Compound  Space group  Case  experiment  Method  Remark  IP [eV]
In3Ga3S2Se4  Cm  2D sheet, 1 layer thick  -  r²SCAN+D3(BJ)  -  6.2
LiBiO3  R-3c  (11-20) surface, 10.9 Å film  -  PBEsol  -  7.5
wurtzite InSb  P63mc  (10-10)-oriented surface, d_slab = 16.2 Å  InSb (F-43m): ionisation energy = 4.77 eV (photothreshold)  LAK  -  4.7
Ag4WO4  I4/mmm  (001)-oriented surface, d_slab = 4.8 Å  -  HSE06@PBE  -  6.4
ordered GaAs0.2Sb0.8  Imm2  (100)-oriented surface, d_slab = 4.3 Å  -  PBE  -  4.9
Al2NP  R3m  (11-20) surface, 6.9 Å film  -  PBE  -  5.3
GaScN2  R3m  (11-20) surface, 9.9 Å film  -  r2SCAN  -  4.4
HInO2  Pmn21  (100)-oriented surface, d_slab = 4.9 Å  -  PBE  -  6.1
InAs  -  (110)-oriented slab, ~9 Å thick, outermost As replaced by Sb  -  PBE+D3(BJ)  -  4.4
ordered In0.75Ga0.25Te  I-42m  (100)-oriented surface, d_slab = 12.4 Å  -  LDA  -  4.9
Zr2N2S  P63/mmc  (11-20)-oriented surface, d_slab = 7.1 Å  -  r2SCAN  -  5.9
In2GaP3  P3m1  (11-20)-oriented surface, d_slab = 4.1 Å  -  PBEsol  -  5.5
ordered CdSe0.2Te0.8  R3m  (010)-oriented surface, d_slab = 6.8 Å  -  PBE  -  5.2
ordered CuIn0.5Al0.5O2  P-3m1  (10-10)-oriented surface, d_slab = 8.1 Å  -  r²SCAN+rVV10  -  4.8
CdMnTe2  P3m1  (11-20)-oriented surface, d_slab = 6.8 Å  -  HSE06  not the ground state  5.5
3R-MoSe2  R3m  2D sheet, 2 monolayers  -  rev-vdW-DF2  doubtful  5.3
β-KBiS2  -  (11-20)-oriented surface, d_slab = 8.3 Å  -  PBE  -  4.5
ordered Zr0.5Ti0.5PCl  Pm  2D sheet, 2 monolayers  -  HSE06  doubtful  6.9
InGaS3  R32  (10-10)-oriented surface, d_slab = 7.4 Å  -  vdW-DF-cx  -  6.2
hexagonal Rb3Sb  -  (0001)-oriented surface, d_slab = 22.3 Å  Rb3Sb (P63/mmc): ionisation energy = 2.2 eV (film, effective photoemission threshold of photocathode)  revPBE+D3(BJ)  -  2.0
Sn2CGe  R3m  (11-20) surface, 5.9 Å film  -  PBEsol  -  4.4
Ag2Se  Cmcm  (010)-oriented surface, d_slab = 15.5 Å  -  PBEsol  -  5.1
FeOCl  Pmmn  sheet, 2 layers  -  LDA+U  doubtful  7.0
α-SnSe  -  2D sheet, 1 layer thick  SnSe (orthorhombic (GeS-type, Pnma)): ionisation energy = 4.92 eV ((100) face, XPS secondary cut-off)  PBEsol  -  4.5